PET-MAD-S 1.6 (machine-learned potential) run on C4Ta2TiV [C2/m], under uniaxial strain of -2% in the [010] direction finished: volume = 10.2 Å³ per atom
vdW-DF-C09 run on zinc-blende CdSe [F-43m] finished: calculated minimum vertical band gap = 0.600 eV [lab value: band gap 1.7 eV (sphalerite, 300 K, direct)]
DFT-PBEsol run on Mo2SSe2Te [P3m1] finished: calculated bandgap = 0.43 eV
DFT-PBE run on CuO2 [Fd-3m] finished: a-axis lattice constant = 8.277 Å, density ρ = 4.477 g cm⁻³, mean nearest-neighbour (NN) spacing = 1.946 Å, smallest first-neighbour distance of copper = 1.946 Å, longest center-to-vertex distance in the Cu coordination polyhedron = 1.946 Å
DFT-r2SCAN run on Si4Ta2TiZr [Pmm2] (remark: doubtful: the k-mesh, or the interpolation on it, may be too coarse) finished: electronic DOS in a window of about ±0.2 eV centered on the Fermi energy = 0.409 states/eV per atom
DFT-PBE run on CdHgSe2 [P-4m2] finished: total-energy difference E − E_P3m1 = -2.11 meV/atom
HSE06@PBE run on Ga4SSe3 [P3m1] finished: calculated bandgap = 1.73 eV
DFT-PBEsol run on AlAsInP [Pm] finished: directional harmonic mean hole mass ⟨1/mh*⟩⁻¹ = 0.185 m_e
DFT-PBEsol run on Hf2MoSi4Ti [Pmmm] (remark: doubtful: it includes the strain energy of another functional's geometry) finished: ΔHf = -0.42 eV atom⁻¹
DFT (LDA) run on B2 AlSc [Pm-3m] (remark: without LO-TO splitting) finished: highest Γ-point phonon frequency = 296 cm-1
HSE06@PBE run on Mo3WS5Se3 [P3m1], +0.8% biaxial strain in the (0001) plane finished: calculated bandgap = 1.03 eV
Stillinger-Weber (force field) run on Cd3Hg3Zn2Se8 [Cmm2], +2.4% biaxial strain in the (001) plane, other dimensions held (remark: without LO-TO splitting) finished: highest Γ-point phonon frequency = 284 cm-1
DFT (LDA) run on Hf3N4Sc [Pm-3m] finished: electronic DOS in a window of about ±0.2 eV centered on the Fermi energy = 0.256 states/eV per atom
revPBE run on BaSr2TiWO8 [R3m] finished: calculated minimum vertical band gap = 3.528 eV
PBE+rVV10L run on Mg3P2 [Pn-3m] finished: calculated bandgap = 1.05 eV [lab value: Mg3P2 (Ia-3): band gap 1.6 eV (approximate value)]
DFT-PBE run on Se4TeZn5 [I-4m2], +1% (100) biaxial strain finished: volume = 25.1 Å³ per atom
DFT (LDA) run on CaClF [P4/nmm], +1.5% (001) biaxial strain finished: perpendicular strain ε⊥ along the (001) normal = -1.765 %
DFT-PBE run on AgCdMnNi [P4mm] finished: electronic DOS in a window of about ±0.2 eV centered on the Fermi energy = 0.609 states/eV per atom, mean Fermi velocity ⟨vF⟩ = 4.020 10⁵ m/s, spin polarisation near the Fermi level = -29.06 %, largest local spin magnetic moment μ_spin = 3.722 μ_B
DFT-PBE run on Au2Bi [Fd-3m] finished: volume = 22.0 Å³ per atom [lab value: volume 20.87 Å³/atom (diffraction)]
DFT-PBEsol run on SrCl2 (strontium chloride) [Pnnm] finished: average high-frequency dielectric constant = 2.656, orientationally averaged refractive index in the long-wavelength limit = 1.630 [lab value: SrCl2 (Fm-3m): refractive index 1.65 (at 589 nm); SrCl2 (fluorite, Fm-3m): electronic permittivity 2.7 (80 K)]
DFT (LDA) run on CdHgTe2 [P3m1] finished: ΔHf = -0.25 eV atom⁻¹
DFT-PBEsol run on Na2SiO3 [Cmc21] finished: average electron effective mass = 0.46 m_e
DFT-PBE run on Al2As4BiGa3 [R3m] finished: density ρ = 5.042 g cm⁻³, mean nearest-neighbour (NN) spacing = 2.513 Å, a-axis lattice constant = 4.152 Å, c = 51.07 Å, average nearest-neighbor distance at the 4-coordinate Bi site = 2.695 Å
MACE-MPA-0 (machine-learned potential) run on C2CuMn7 [P4/mmm] finished: isotropic shear modulus μ (Hill approximation) = 80.78 GPa, E_Hill = 202.9 GPa, elastic stiffness coefficient c11 = 251.3 GPa, elastic stiffness coefficient c12 = 124.6 GPa, elastic stiffness coefficient c13 = 53.06 GPa, elastic stiffness coefficient c33 = 284.1 GPa